Calculations on TiZrHfBa3O9 (space group P3m1) (+2% (0001) biaxial strain) with HSE06 hybrid DFT yield a volume of 14.3 A^3/atom.

Calculations on lonsdaleite silicon (+1.5% (10-10) biaxial strain) with DFT-LDA yield a volume of 20.4 A^3/atom. When unstrained Si (Fd-3m) is measured, the volume is 20.02 Å³/atom (298 K, diffraction).